crystal  space group  case  expt.  theory  result
C14H14Cl2N2OZn  No. 2  under an applied pressure of 2 GPa  C14H14Cl2N2OZn (P-1) at ambient pressure: volume 11.29 Å³/atom (293 K, diffraction)  HSE06+D3(BJ)  volume 9.4 Å^3/atom
CaYCo2Ga  No. 44  -  -  MACE-MPA-0 (machine-learned potential)  volume 18.7 Å^3/atom
CsGeO6Br  No. 149  -  -  DFT-r2SCAN  single-crystal elastic constant C44 13.76 GPa; Poisson's ratio (Voigt–Reuss–Hill average) 0.299; speed of sound (longitudinal, polycrystalline) 4.833 km/s; isotropic aggregate VS 2.587 km/s; Debye temperature (elastic) 342.5 K
Co2Zn2CdSn  No. 38  -  -  DFT-PBEsol  electronic density of states near the Fermi level (within about 0.2 eV) 0.533 states/eV per atom
RuNiAl2  P4/mmm  -  -  DFT-r2SCAN  electronic density of states near the Fermi level (within about 0.2 eV) 0.212 states/eV per atom; Fermi-surface average of vF 6.641 10⁵ m/s
Ba2RuNbO6  No. 139  -  -  DFT-r2SCAN  volume 13.3 Å^3/atom
Ba2YAgO4  No. 123  -  -  DFT-HSE06  calculated electronic band gap 3.24 eV
hexagonal gadolinia  -  +0.5% (10-10) biaxial strain  unstrained Gd2O3 (Ia-3): volume 15.70 Å³/atom (diffraction)  rigid-ion Morse (force field)  volume 14.9 Å^3/atom